With Boltzmann equation in PET-MAD, on a structure that the potential relaxed and DFT didn't, we obtain for hexagonal quicklime in P-6m2, hexagonal (temperature: 300) a MLIP-BTE fraction of phonon thermal conductivity arising from intermode tunneling at 300 K of 6.81 %, a 4ph share of the total scattering rate of heat-carrying phonons at 300 K (phonon BTE with an ML potential) of 8.4 %, a thermal-conductivity-weighted median phonon mean free path at 300 K from the BTE with a machine-learning interatomic potential of 13.2 nm, a 300 K lattice thermal conductivity (LTC) along a from the Peierls–Boltzmann equation using a machine-learned potential of 12.77 W/(m·K), a κph,b (300 K, MLIP + BTE) of 12.77 W/(m·K) and a κL along c at 300 K (MLIP-BTE) of 8.38 W/(m·K). Experiment gives CaO (Fm-3m) a thermal conductivity of 13.9 W/(m K) (ceramic, pore-free) and a thermal conductivity of 30 W/(m K) (300 K).
Calculations on CuCdPtSnO6 in Pmma (temperature: 300) with Boltzmann equation in PET-MAD, on a structure that the potential relaxed and DFT didn't yield a MLIP-BTE fraction of phonon thermal conductivity arising from intermode tunneling at 300 K of 2.14 %, a 4ph share of the total scattering rate of heat-carrying phonons at 300 K (phonon BTE with an ML potential) of 9.3 %, a thermal-conductivity-weighted median phonon mean free path at 300 K from the BTE with a machine-learning interatomic potential of 47.7 nm, a 300 K lattice thermal conductivity (LTC) along a from the Peierls–Boltzmann equation using a machine-learned potential of 12.10 W/(m·K), a κph,b (300 K, MLIP + BTE) of 20.69 W/(m·K) and a κL along c at 300 K (MLIP-BTE) of 8.16 W/(m·K).
Calculations on Rb2UMoSb2O12 in Pmc21 (temperature: 300) with Boltzmann equation in PET-OMat, on a structure that the potential relaxed and DFT didn't yield a MLIP-BTE fraction of phonon thermal conductivity arising from intermode tunneling at 300 K of 35.00 %, a 4ph share of the total scattering rate of heat-carrying phonons at 300 K (phonon BTE with an ML potential) of 9.0 %, a thermal-conductivity-weighted median phonon mean free path at 300 K from the BTE with a machine-learning interatomic potential of 2.4 nm, a 300 K lattice thermal conductivity (LTC) along a from the Peierls–Boltzmann equation using a machine-learned potential of 1.41 W/(m·K), a κph,b (300 K, MLIP + BTE) of 1.03 W/(m·K) and a κL along c at 300 K (MLIP-BTE) of 1.05 W/(m·K).
Calculations on tetragonal iron(III) antimonate in I41md, tetragonal (temperature: 300) with Boltzmann equation in PET-OMat, on a structure that the potential relaxed and DFT didn't yield a MLIP-BTE fraction of phonon thermal conductivity arising from intermode tunneling at 300 K of 3.08 %, a 4ph share of the total scattering rate of heat-carrying phonons at 300 K (phonon BTE with an ML potential) of 3.1 %, a thermal-conductivity-weighted median phonon mean free path at 300 K from the BTE with a machine-learning interatomic potential of 61.6 nm, a 300 K lattice thermal conductivity (LTC) along a from the Peierls–Boltzmann equation using a machine-learned potential of 17.65 W/(m·K), a κph,b (300 K, MLIP + BTE) of 17.65 W/(m·K) and a κL along c at 300 K (MLIP-BTE) of 25.03 W/(m·K).